Calculated properties

Within HSE06, TlIn3Se4 (I422) is found to have a computed least direct gap of 0.75 eV and a computed band gap with spin-orbit coupling of 0.64 eV. Within HSE06, HgCd2O3 (R-3m) is found to have a computed least direct gap of 1.48 eV and a computed band gap with spin-orbit coupling of 1.34 eV. perovskite strontium hafnium sulfide (Pnma) was studied in HSE06, where its computed least direct gap equals 2.32 eV and its computed band gap with spin-orbit coupling equals 2.22 eV. Within r²SCAN, Cu3ScO6 (Cmmm) is found to have a computed least direct gap of 0.47 eV. In experiments on ScN (Fm-3m), the smallest direct gap is 2.1 eV (rock-salt). Within r²SCAN, rock-salt scandium(III) nitride (Fm-3m) is found to have a computed least direct gap of 1.29 eV. Within HSE06, Cs2HfTe3O12 (R-3m) is found to have a computed least direct gap of 3.86 eV and a computed band gap with spin-orbit coupling of 3.39 eV. Within HSE06, Ti3SnO8 (P2) is found to have a computed least direct gap of 4.17 eV and a computed band gap with spin-orbit coupling of 4.01 eV. Experiment gives SrBi2Ta2O9 (Cmc21) a band gap of 3.94 eV (photoconductivity). Within HSE06, Aurivillius-phase strontium bismuth tantalum oxide (Cmc2_1) is found to have a computed least direct gap of 3.75 eV and a computed band gap with spin-orbit coupling of 3.74 eV. Within HSE06, strontium trisulfide (Pc) is found to have a computed least direct gap of 2.27 eV and a computed band gap with spin-orbit coupling of 2.27 eV. Within HSE06, Ba6BiP3 (P21/m) is found to have a computed least direct gap of 0.97 eV and a computed band gap with spin-orbit coupling of 0.78 eV. lanthanum oxytelluride (I4/mmm) was studied in HSE06, where its computed least direct gap equals 3.06 eV. MgZn2Te3 (Cc) was studied in HSE06, where its computed least direct gap equals 2.52 eV. SrGa2As2O7 (Pnma) was studied in HSE06, where its computed least direct gap equals 4.55 eV and its computed band gap with spin-orbit coupling equals 4.44 eV. Experiment gives SrZnO2 (Pnma) a band gap of 3.95 eV (nanostructure, optical absorption edge). strontium zincate (Pnma) was studied in HSE06, where its computed least direct gap equals 3.85 eV and its computed band gap with spin-orbit coupling equals 3.85 eV. double perovskite Ba2YSbO6 was studied in HSE06, where its computed least direct gap equals 5.73 eV and its computed band gap with spin-orbit coupling equals 5.72 eV. Measurements on InP (F-43m) find a band gap of 1.3 eV (300 K) and a band gap of 1.34 eV (zinc blende, 300 K). Within HSE06, indium monophosphide is found to have a computed least direct gap of 1.42 eV and a computed band gap with spin-orbit coupling of 1.39 eV.